DFT results

Ga4PAs2Sb (R3m), +2% equibiaxial strain in (0001) / PET-OMAD-S (machine-learned potential) / E_strain 7.410 meV per atom / mean in-plane stress σ_∥ (positive = tensile) 2.461 GPa
BiSbO4 (Cmmm), +0.8% axial strain in the [010] direction / GW (G0W0 from PBE) / computed energy gap 1.73 eV
ZnSiN2 (R3m) / revPBE / orientationally averaged effective hole mass (harmonic average) 0.595 mₑ
rutile GeO2 (P42/mnm), at 7.5 GPa / PBEsol / static k value 12.9; vs lab value: GeO2 (P42/mnm) at ambient pressure: static permittivity = 14.5 (single crystal, in the basal plane, infrared reflectance)
indium aluminum antimonide In5AlSb6 (Immm) / PBE / ΔE_f 0.08 eV atom⁻¹
RbSbF6 (R-3), on the lattice of RbAsF6 / r2SCAN (remark: without LO-TO splitting) / maximum zone-center phonon frequency (no LO-TO splitting) 645 cm^-1
hafnium niobium oxide HfNbO4 (P21/c) / SevenNet-l3i5 (machine-learned potential) (remark: without LO-TO splitting) / maximum zone-center phonon frequency (no LO-TO splitting) 679 cm^-1
Nb2CAl MAX phase (P63/mmc) / r2SCAN (remark: without LO-TO splitting) / maximum zone-center phonon frequency (no LO-TO splitting) 634 cm^-1